Simulation summary

According to r²SCAN, the (110) surface of BaAu2Si (I41/amd) (5.6 Å film) has a calculated band gap of 0.00 eV. At the LDA level, TaNb₂MoAs₈ (Pm) (remark: doubtful: it includes the strain energy of another functional's geometry) shows an energy of mixing from TaNbAs4 and NbMoAs4 in the P2/m structure of 7.264 meV/atom. According to PBEsol, a neutral cobalt-site vacancy in NbRhCo₄ (F4̄3m) (simulation box of 24 atoms) has a density of states within about 0.4 eV of the Fermi level of 1.277 states/eV per atom, a spin polarisation near the Fermi level of -50.42 %, a net spin moment of the cell of 21.54 μB and a largest spin moment on one atom of 1.470 μB. At the MACE-MPA-0 (machine-learned potential) level, a neutral silicon-site vacancy in U₄Re₇Si₆ (Im3̄m) (34-site supercell, all Δμ = 0 relative to the elemental phases) shows a formation energy of 3.03 eV. At the PBEsol+U level, delafossite KCeS₂ shows a largest spin moment on one atom of 0.989 μB. In the lab, KCeS2 (R-3m) shows an ordered moment of 0.32 μB (delafossite, rhombohedral, for Ce, 0.072 K, neutron powder diffraction). At the PBEsol level, In substituting for Nb in Cs2RbNbOF5 (I4mm) (1 in 4) (remark: doubtful: a missing or small moment may come from starting with too little spin, or none) shows a substitution energy of 1.01 eV. At the r²SCAN level, the (100) surface of NbW₂Mo₄ (Fmmm) (t_film = 7.9 Å) shows a mean distance to the nearest neighbour of 2.544 Å, a distance between the film's outermost nuclei of 6.303 Å and a shortest distance between two atoms of 2.426 Å. According to r²SCAN, Au₃Ag₇ (C2/m) has a formation energy of -0.06 eV/atom. According to r²SCAN, a lanthanum dopant on a scandium site (site 2 of 2) in YScO₃ (R3) (1 out of 8) has a calculated widest gap near the Fermi level of 4.833 eV and a calculated gap between filled and empty levels of 4.833 eV. In the lab, YScO3 (amorphous) shows a band gap of 6.0 eV (film). At the r²SCAN level, the (10-10) surface of Zr4CN3 (P-3m1) (13.8 Å film) shows a density of states within about 0.2 eV of the Fermi level of 0.297 states/eV per atom. According to r2SCAN+rVV10+SOC, Li substituting for Ag in La5AgSn2 (I4/mmm) (1 in 4) has a substitution energy of -0.13 eV. At the r²SCAN level, ordered Sn₀.₅Ge₀.₅Te₂ (I4̄) (remark: doubtful: it relaxed to a cell whose proportions differ from the given one's by over 8%) shows a formation energy of -0.10 eV/atom. At the PBEsol level, a palladium dopant on an iridium site in La₂IrGe₃ (Fmmm) (1 out of 4) shows a substitution energy of -0.49 eV. According to HSE06, RbK₂OsO₄ (I4̄m2) has a largest spin moment on one atom of 0.705 μB. At the PBEsol level, a zinc dopant on an aluminum site (site 2 of 2) in ordered Ga₀.₂₅Al₀.₇₅N (P4̄m2) (1 out of 24) shows a substitution energy of 4.46 eV. At the r²SCAN level, BaSi₂ (P6/mmm) shows a density of states within about 0.4 eV of the Fermi level of 0.519 states/eV per atom.